Computed values

Calculations on GaMnO₃ (Pnma) with hybrid DFT (HSE06) yield a calculated electronic band gap of 2.8 eV. Calculations on SrCaSn (Pnma) with hybrid DFT (HSE06) yield a calculated electronic band gap of 0.7 eV. Experiment gives BaIn2O4 (P21/c) a band gap of 2.8 eV (monoclinic, powder, diffuse reflectance). With r²SCANh, we obtain for BaIn2O4 (P21/c) a calculated electronic band gap of 2.7 eV. Calculations on ordered Mg₀.₇₅Hg₀.₂₅O (Pmn2₁) with DFT (r2SCAN) yield a calculated electronic band gap of 1.7 eV. When CdCr2Se4 (Fd-3m) is measured, the optical gap is 1.35 eV (spinel, 190 K, optical absorption edge). Calculations on spinel CdCr2Se4 (Fd-3m) with r²SCAN+rVV10 yield a calculated electronic band gap of 0.9 eV. With r²SCAN+rVV10, we obtain for As₂Mn₂Se₅ (P6₃/mmc) a calculated electronic band gap of 0.8 eV. Calculations on CaTi5Ag (P21/m) with DFT (r2SCAN) yield a calculated electronic band gap of 0.0 eV. With rev-vdW-DF2, we obtain for BiInTe₂ (R3̄m) a calculated electronic band gap of 0.0 eV. Calculations on La2SiO4 (Pm) with DFT (r2SCAN) yield a calculated electronic band gap of 1.2 eV. With hybrid DFT (HSE06), we obtain for O₃PbZn (R3̄) a calculated electronic band gap of 1.4 eV. With DFT (r2SCAN), we obtain for Mn4H3 (P-42m) a calculated electronic band gap of 0.0 eV. With DFT (r2SCAN), we obtain for N₃NiTi₂V₂ (Pmmn) a calculated electronic band gap of 0.0 eV. Calculations on AlFe₃N₄ (P4̄3m) with hybrid DFT (HSE06) yield a calculated electronic band gap of 1.9 eV. Calculations on As₂Ga₃Ni₆Si (Pmn2₁) with DFT (r2SCAN) yield a calculated electronic band gap of 0.0 eV. Calculations on PtS₂Sn (Pc) with r²SCAN+rVV10 yield a calculated electronic band gap of 0.9 eV. Calculations on AlBiO₃ (Pca2₁) with DFT (r2SCAN) yield a calculated electronic band gap of 4.0 eV. Calculations on O₆TiVZr (P2/c) with r²SCAN+U yield a calculated electronic band gap of 0.8 eV. With r²SCAN+rVV10, we obtain for BeBi₂Sn (I4̄2d) a calculated electronic band gap of 0.0 eV. Calculations on Be2IrO4 (I-42d) with hybrid DFT (HSE06) yield a calculated electronic band gap of 2.3 eV. Calculations on Ca₂CuLiS₂Se (R3m) with hybrid DFT (HSE06) yield a calculated electronic band gap of 2.5 eV. With r²SCAN+rVV10, we obtain for Rh₂SeSi₂ (P2/m) a calculated electronic band gap of 0.0 eV. With r²SCAN+U, we obtain for Co2Au2O5 (Cm) a calculated electronic band gap of 0.0 eV. With DFT (r2SCAN), we obtain for Ba₂O₃ (C2/m) a calculated electronic band gap of 2.9 eV. When SiO2 (α-quartz, P3121) is measured, the band gap is 8.9 eV. With an optimally tuned hybrid, we obtain for coesite (silica) a calculated electronic band gap of 10.0 eV. With hybrid DFT (HSE06), we obtain for CrSe₂Sn (I4/mmm) a calculated electronic band gap of 0.0 eV. Calculations on InMgN₃Zr (Pmma) with DFT (r2SCAN) yield a calculated electronic band gap of 0.5 eV. Calculations on AlB₄C₄Li (C2/m) with hybrid DFT (HSE06) yield a calculated electronic band gap of 1.3 eV. Calculations on Cm2ZrO5 (C2/c) with hybrid DFT (HSE06) yield a calculated electronic band gap of 3.9 eV. Calculations on AlBaHf (Pmmn) with DFT-PBEsol yield a calculated electronic band gap of 0.0 eV. With hybrid DFT (HSE06), we obtain for Th2GaAs (I41/amd) a calculated electronic band gap of 0.0 eV. Experiment gives Bi2O3 (phase not stated) a band gap of 2.8 eV (n-type). With G0W0 with spin-orbit coupling, we obtain for Bi2O3 (Ama2) a calculated electronic band gap of 4.1 eV. Calculations on Be2AlPN4 (Pmn21) with r²SCAN+rVV10 yield a calculated electronic band gap of 5.7 eV.